DFT results

Within OFR2, orthorhombic tantalum niobium phosphide Ta₃NbP₄ (Imm2) is found to have a calculated bandgap energy of 0.00 eV.

Within WC, tetragonal PdTeI (001) (P4₂/mmc) (5.6 Å slab) is found to have a calculated bandgap energy of 0.00 eV.

monoclinic magnesium iridium oxide MgIrO₄ (001) (P2₁/c) (5.0 Å slab) was studied in SG4, where its calculated bandgap energy equals 0.00 eV.

orthorhombic mercury zinc sulfide HgZnS₂ (010) (Pmc2₁) (13.8 Å slab) was studied in r2SCAN, where its calculated bandgap energy equals 1.35 eV.

Within HSE06, monoclinic Co-Ni compound Co₅Ni₂ (001) (C2/m) (10.8 Å slab) is found to have a calculated bandgap energy of 0.00 eV.

Measurements on PtS2 (1T layered, P-3m1) find a band gap of 1.03 eV (few layers, film, 3.8 nm, 77 K, STS). A freestanding sheet of orthorhombic platinum sulfide PtS₂ (Pbca) (2L) was studied in sX-LDA, where its calculated bandgap energy equals 2.27 eV.

monoclinic Cs₂Cu₂Cd₂SeS₃ (Cm) was studied in GW (G0W0@PBEsol), where its calculated bandgap energy equals 2.99 eV.

Within HSEsol, monoclinic Sr₂SiGeF₂ (Cm) is found to have a calculated bandgap energy of 1.16 eV.

Within TASK, orthorhombic gallium aluminum arsenide GaAl₂As₃ (100) (Pmn2₁) (10.0 Å slab) is found to have a calculated bandgap energy of 1.60 eV.

The (100) surface of ZrTaSi (P4/nmm) (3.8 Å film) was studied in HISS, where its calculated bandgap energy equals 0.00 eV.

Within HSE06, a (101̄0)-cut slab of Mg-La-Pd-In compound Mg₃La₃PdIn₂ (~13 Å thick, indexed on the ordered crystal's axes, outermost In replaced by Ga) is found to have a calculated bandgap energy of 0.00 eV.

Within HSE06, a (110) film of TaNbSi (about 9 Å thick ({112} on the underlying tetragonal axes), with Hf for the outermost Ta) is found to have a calculated bandgap energy of 0.00 eV.